Calculated properties

Crystal  Space group  Case  Functional  Calculated band-gap energy [eV]  experiment
Cd4S2SeTe  P3m1  -  HSE06 hybrid DFT  0.79  -
Pt2CoNi  I-4m2, tetragonal  -  revPBE  0.00  -
ordered GaP0.5As0.5  P3m1, trigonal  P3m1 ordered phase, 17% dissimilar pairs  GW (G₀W₀@PBE)  1.74  GaP0.5As0.5 (alloy, F-43m): band gap = 2.0 eV (300 K)
MoO3  Cmcm, orthorhombic  -  PBE0  1.79  MoO3 (Pnma): band gap = 2.9 eV (direct)
ordered In0.5Ga0.5S  -  2D form  HSEsol  2.65  -
zinc-blende BP  -  -  HSE06 hybrid DFT  2.03  band gap = 2.0 eV (zinc blende)
Ba2ZrPbO6  P4/mmm  -3% biaxial strain in the (001) plane  GGA-PBEsol  0.28  -
Ta3NbN4O4  Cm, monoclinic  -  HSE06@PBE  3.39  -
Al3GaSb4  P-43m  +2% biaxial strain in the (001) plane  HSE06@PBE  0.82  -
HfSiO4  I-4m2, tetragonal  ε_biax = +1.5% in the (001) plane, all other strains zero  DFT-LDA  4.04  unstrained HfSiO4 (amorphous): band gap = 6.0 eV
InBN2  P-4m2, tetragonal  +1.5% strain along [110], no Poisson relaxation  GW (G₀W₀@PBE)  1.29  -
Ni4TiGeO8  F-43m, cubic  +2.25% (111) biaxial strain  HSE03  3.32  -
TiTaNbN3  Imm2, orthorhombic  [010] axis strained uniaxially by -0.5%  GGA-PBEsol  0.00  -
Ga5C3N  P63mc  -  GGA-PBEsol  0.32  -
VMoGeSi3  Amm2, orthorhombic  -  SCAN  0.00  -
ordered Sn0.125Si0.375Ge0.5  Cc, monoclinic  -  HSE06 hybrid DFT  0.65  -